Computed values

r2SCAN meta-GGA predicts that BaPd (space group Cmcm) has a ΔE$_{f}$ of -0.58 eV atom⁻¹.

r2SCAN meta-GGA gives Ba$_{2}$Fe$_{3}$O$_{6}$Te (space group I4/mmm, No. 139) a ΔE$_{f}$ of -2.09 eV atom⁻¹.

r2SCAN meta-GGA gives NpMoB$_{4}$ (space group Pbam, No. 55) a ΔE$_{f}$ of -0.57 eV atom⁻¹.

r2SCAN meta-GGA predicts that CeMgSi$_{2}$Te$_{6}$ (space group R3, No. 146) has a ΔE$_{f}$ of -0.66 eV atom⁻¹.

r2SCAN+rVV10 predicts that tin monosulfide (space group Cmc2$_{1}$, No. 36) has a ΔE$_{f}$ of -0.52 eV atom⁻¹. Measurements on SnS (Pnma) find a formation enthalpy of -101.8 kJ/mol, or -0.5275 eV/atom (298 K).

r2SCAN meta-GGA gives hafnium titanate (space group P2$_{1}$, No. 4) a ΔE$_{f}$ of -3.49 eV atom⁻¹. As measured, HfTiO4 (orthorhombic alpha-PbO2 type, disordered, Pbcn) has a formation enthalpy of -2034 kJ/mol (powder, 298 K, oxide-melt solution calorimetry with tabulated oxide enthalpies).

r2SCAN meta-GGA predicts that ScPt5Ge (space group P4/mmm) has a ΔE$_{f}$ of -0.88 eV atom⁻¹.

r2SCAN meta-GGA predicts that Hf$_{9}$Ni$_{11}$ (space group I4/m, No. 87) has a ΔE$_{f}$ of -0.42 eV atom⁻¹.

r2SCAN+D4 predicts that LiGeI$_{3}$ (space group R3m, No. 160) has a ΔE$_{f}$ of -0.69 eV atom⁻¹.

r2SCAN meta-GGA predicts that Na$_{5}$Mg$_{3}$Mn$_{2}$Se$_{10}$ (space group C2/m, No. 12) has a ΔE$_{f}$ of -1.12 eV atom⁻¹.

DFT (PBE) predicts that Mg$_{2}$In$_{5}$Ga (space group P4mm, No. 99) has a ΔE$_{f}$ of -0.04 eV atom⁻¹.

rev-vdW-DF2 gives stannane (space group C2/c, No. 15) a ΔE$_{f}$ of 0.27 eV atom⁻¹.

r2SCAN meta-GGA gives GdPtCu3Zn (space group P-6m2) a ΔE$_{f}$ of -0.42 eV atom⁻¹.

r2SCAN+rVV10 gives Hg2PO3F (space group Ibam) a ΔE$_{f}$ of -1.69 eV atom⁻¹.

r2SCAN+rVV10 predicts that orthorhombic antimony sulfide has a ΔE$_{f}$ of -0.29 eV atom⁻¹. Experimentally, Sb2S3 (Pnma) has a formation enthalpy of -36 kcal/mol (298 K).

r2SCAN meta-GGA gives B19 WIr a ΔE$_{f}$ of -0.30 eV atom⁻¹.

r2SCAN+U+rVV10 gives Li$_{13}$Cr$_{5}$O$_{18}$ (space group Cm, No. 8) a ΔE$_{f}$ of -2.15 eV atom⁻¹.

r2SCAN+rVV10 predicts that Cs$_{2}$TlFeF$_{6}$ (space group Fm$\bar{3}$m, No. 225) has a ΔE$_{f}$ of -2.75 eV atom⁻¹.

r2SCAN+U gives Mg$_{2}$FeTcO$_{6}$ (space group R3, No. 146) a ΔE$_{f}$ of -2.22 eV atom⁻¹.

r2SCAN meta-GGA predicts that V3Re3FeSi (space group R3m) has a ΔE$_{f}$ of -0.35 eV atom⁻¹.

r2SCAN meta-GGA predicts that tricobalt tetroxide (space group Imma, No. 74) has a ΔE$_{f}$ of -1.28 eV atom⁻¹. As measured, Co3O4 (cubic, Fd-3m) has a formation enthalpy of -892 kJ/mol.

r2SCAN+U+rVV10 gives Tl$_{3}$Fe$_{2}$Br$_{2}$Cl$_{7}$ (space group C2/m, No. 12) a ΔE$_{f}$ of -1.05 eV atom⁻¹.

DFT (PBE) gives Li$_{12}$Cu$_{5}$Al$_{3}$ (space group Pmm2, No. 25) a ΔE$_{f}$ of -0.12 eV atom⁻¹.

r2SCAN meta-GGA gives sodium amide (space group I$\bar{4}$, No. 82) a ΔE$_{f}$ of -0.41 eV atom⁻¹. In experiments on NaNH2 (rhombic, Fddd), the formation enthalpy is -124 kJ/mol (298 K).